DFT results

tetragonal Mg4Sn11Te16 (P4/mmm, #123), (100) face by r2SCAN+rVV10 => electron work function 4.7 eV
CsLaTa2O7 (Pmc21) by DFT (r2SCAN) => formation enthalpy -3.2 eV/atom
In3O4 (Fd-3m) by DFT-PBEsol => theoretical density 6.83 g/cc, decomposition energy ΔE_d (compound minus competing phases) 88 meV/atom, density of states at the Fermi level 0.20 per eV per atom
orthorhombic Ce2Y2FeCo3Si4 (Cmm2, #35), (001) face by RPBE => N adsorption energy (RPBE) -1.14 eV
rhombohedral Y6Si3N10 (R-3c, #167) by DFT (r2SCAN) => theoretical density 4.38 g/cc, decomposition energy ΔE_d (compound minus competing phases) 580 meV/atom, cohesive energy of the solid 5.71 eV/atom
tetragonal NiZn3 (I4/mmm, #139), (213) face, nonmagnetic calculation by DFT (r2SCAN) => surface energy σ 1.4 J/m2
monoclinic Hf3Ti9Sn6C8 (Pm, #6) by DFT (r2SCAN) => cell volume per atom 15 A^3/atom
cubic LaTi26Tc27 (Pm-3m, #221) by DFT (r2SCAN) => calculated band gap 0.0 eV
orthorhombic LiAl2TaW2N6 (Cmc21, #36), (010) face by DFT (r2SCAN) => surface energy σ 2.3 J/m2
orthorhombic Ba11Ti8O26(O2) (Pmmm, #47) by r2SCAN+U+rVV10 => cell volume per atom 14 A^3/atom
cubic Ni6OsZn (Fm-3m, #225), (100) face by DFT (r2SCAN) => surface energy σ 2.5 J/m2
monoclinic ZnFe2O4 (P21/m, #11) by r2SCAN+U => shear modulus of elasticity 30 GPa, Young's modulus (Y) 82 GPa [lab value: ZnFe2O4 (Fd-3m): shear modulus = 62.5 GPa (single crystal, Hill average of ultrasonic elastic constants of Watanabe et al.)]
hexagonal AgIn(CO3)2 (P63/m, #176) by G0W0 with spin-orbit coupling => calculated band gap 5.1 eV
monoclinic Ta3Ni5Sb5 (C2, #5), Vac_{Ni}⁰ by DFT (r2SCAN) => change in total cell magnetization due to one vacancy 0.00 μ_B
tetragonal La3Ni8P8 (P4/mmm, #123), (001) face, nonmagnetic calculation by DFT (r2SCAN) => surface energy σ 0.7 J/m2
tetragonal NaSr4SiS4 (P-421m, #113) by DFT (r2SCAN) => theoretical density 3.25 g/cc, decomposition energy ΔE_d (compound minus competing phases) 30 meV/atom, cohesive energy of the solid 4.42 eV/atom
Ba3GeO (Pbcm) by r2SCAN+rVV10 => theoretical density 5.46 g/cc, decomposition energy ΔE_d (compound minus competing phases) -32 meV/atom, cohesive energy of the solid 4.28 eV/atom
CsSnSe2S (P-1) by r2SCAN+rVV10 => bulk modulus B_0 20 GPa
Lu2TaS6 (P-31m), (11-23) surface by r2SCAN+D4 => electron work function 6.3 eV
monoclinic Al2Se3 (Cc, #9) by DFT (r2SCAN) => cell volume per atom 25 A^3/atom [lab value: volume = 24.63 Å³/atom (diffraction)]
MgZn2Cl6 (I212121), (010) surface by r2SCAN+rVV10 => surface energy σ 0.3 J/m2
hexagonal MgTiN2 (P63/mmc, #194) by r2SCAN+rVV10 => cell volume per atom 10 A^3/atom
triclinic Si6O5(PO4)5 (P1, #1) by DFT (r2SCAN) (remark: the magnetic order is undecided) => site magnetic moment (max.) 0.23 μ_B, J_s 0.03 T, energy of the lowest non-ferromagnetic order relative to the ferromagnetic state 0.0 meV per magnetic atom
cubic FeNi4Cd (F-43m, #216) by DFT (r2SCAN) => cell volume per atom 12 A^3/atom
tetragonal Ca3V2H4Si2O8 (I-42d, #122) by DFT (r2SCAN) => site magnetic moment (max.) 1.33 μ_B, J_s 0.00 T, energy of the lowest non-ferromagnetic order relative to the ferromagnetic state -1 meV per magnetic atom
β1-Cu3Al (Fm-3m, #225), (211) face by DFT (r2SCAN) => electron work function 4.6 eV
MoS2 (P-62c), (0001) surface by r2SCAN+rVV10 => surface energy σ 0.2 J/m2
tetragonal CdZn2F6 (P42/mnm, #136), (110) face by DFT (r2SCAN) => surface energy σ 0.6 J/m2
trigonal Li2Pt2Ti2O9 (P-3c1, #165) by a learned potential, on a structure that the potential relaxed and DFT didn't => volume after relaxation with a machine-learning interatomic potential instead of DFT 10.27 A^3/atom, MLIP formation energy (MLIP-relaxed structure, no DFT relaxation) -2.018 eV/atom, MLP-predicted formation energy with respect to competing phases for a structure relaxed by the MLP only, without DFT 28 meV/atom
orthorhombic TiPt5Cu4 (Cmmm, #65), slab: large by RPBE => H adsorption energy (RPBE) 0.02 eV, CO adsorption energy (RPBE) -0.82 eV, H adsorption energy minus CO adsorption energy (RPBE) 0.84 eV
hexagonal LiCa6Cu5BiP5 (P-62m, #189) by r2SCANh => magnetic moment per atom 0.0 Bohr magnetons per atom
monoclinic Zr5Ge2 (C2/c, #15), (42-1) face by DFT (r2SCAN) => electron work function 3.6 eV